- lanthanum ytterbium oxide (No. 62), (100) facet, film thickness 9.0 Å: DFT-r2SCAN (remark: 4f levels left out) DOS within ~0.2 eV of EF 1.722 states/eV per atom
- ZrCuAl (No. 189), (10-10) facet, film thickness 22.7 Å: r²SCAN+D3(BJ)-ATM DOS within ~0.2 eV of EF 0.576 states/eV per atom
- Y2ZnIn (No. 123), (110) facet, film thickness 5.1 Å: DFT-r2SCAN (remark: doubtful) DOS within ~0.2 eV of EF 1.138 states/eV per atom
- Y4Ag (I4/mmm), (101) surface, 6.9 Å film: DFT-r2SCAN DOS within ~0.2 eV of EF 1.544 states/eV per atom
- Sn4SbP2 (R-3m): DFT-HSE06 DOS within ~0.2 eV of EF 0.290 states/eV per atom
- W2Al5 (P4/mbm), (100) surface, 18.2 Å film: optB86b-vdW DOS within ~0.2 eV of EF 0.493 states/eV per atom
- Sc5ZrP6 (C2/m), (010) surface, 5.6 Å film: vdW-DF-cx DOS within ~0.2 eV of EF 0.491 states/eV per atom
- Ir3RhCo4 (No. 160): DFT-r2SCAN DOS within ~0.2 eV of EF 0.968 states/eV per atom, spin polarization near EF -30.21 %, highest spin moment of any atom 2.062 Bohr magnetons
- Sc4Ag2ZnGa (No. 166), (11-20) facet, film thickness 9.5 Å: r²SCAN+SOC DOS within ~0.2 eV of EF 0.868 states/eV per atom
- Y2Zr2N3 (No. 12), (001) facet, film thickness 16.6 Å: DFT-PBEsol DOS within ~0.2 eV of EF 0.560 states/eV per atom
- trimanganese dinitride (No. 167): MS-B86bl DOS within ~0.2 eV of EF 0.871 states/eV per atom, spin polarization near EF 37.50 %, highest spin moment of any atom 2.804 Bohr magnetons [experiment: Mn3N2 (I4/mmm): ordered moment = 3.4 μB (for Mn, 11 K, neutron powder diffraction)]
- Zr3As2 (Pnma), (100) surface, 10.5 Å film: DFT-HSE06 DOS within ~0.2 eV of EF 0.635 states/eV per atom
- Pd7Cu5, (100)-oriented film, thickness ≈ 7 Å, indexed as {10-10} in the underlying hexagonal cell, Zn substituted for the outermost Cu: DFT (LDA) DOS within ~0.2 eV of EF 1.168 states/eV per atom
- La2Ir2Pt2P3 (I-4m2), (100) surface, 4.1 Å film: r²SCAN+SOC DOS within ~0.2 eV of EF 0.603 states/eV per atom
- TiPd2, (001)-oriented film, roughly 9 Å in thickness, outermost Pd sites occupied by Pt: DFT-PBEsol DOS within ~0.2 eV of EF 1.099 states/eV per atom
- MoCoNi2 (Cmcm): OFR2 DOS within ~0.2 eV of EF 0.875 states/eV per atom